Compound & Symmetry & System & Functional & Remark & Result & expt. \\
\hline
MgZnTe2 & P3m1 & +2% biaxial strain in the (0001) plane, other dimensions held & PBE+D3(BJ) & - & calculated smallest valence-to-conduction band gap at the same k-point 1.247 eV & - \\
chalcopyrite CuGaS2 & I-42d & +1.2% biaxial strain in the (100) plane & DFT-PBEsol & - & E(ε) − E(0) 1.593 meV/atom; direction-averaged in-plane stress σ_ip (positive for tension) 1.188 GPa & - \\
NiGeS2 & P-3m1, No. 164 & - & LAK & - & electronic density of states near the Fermi level (within about 0.2 eV) 0.621 states/eV per atom; average Fermi velocity 4.289 10⁵ m/s & - \\
tantalum tungsten sulfide (TaW3S8) & Cm, No. 8 & (100) in-plane biaxial strain of +2% & r2SCAN+rVV10 & doubtful & electronic density of states near the Fermi level (within about 0.4 eV) 0.202 states/eV per atom & - \\
TaP & P-6m2 & - & DFT-PBEsol & without LO-TO splitting & top zone-centre optical mode 367 1/cm & TaP (non-centrosymmetric body-centred tetragonal (NbAs type), I41md): highest zone-centre phonon = 410.9 cm⁻¹ (single crystal, 300 K, polarized micro-Raman) \\
cubic perovskite CsGeCl3 & - & - & DFT-PBEsol & - & calculated band-gap energy 0.6 eV & - \\
TiTaAl6 & C2/m & - & DFT-PBEsol & - & formation enthalpy -0.4 eV atom⁻¹ & - \\
Sr2HgB2O6 & R-3m, No. 166 & lattice fixed to that of Ba2HgB2O6 & HSE06@PBE & - & calculated band-gap energy 3.0 eV & - \\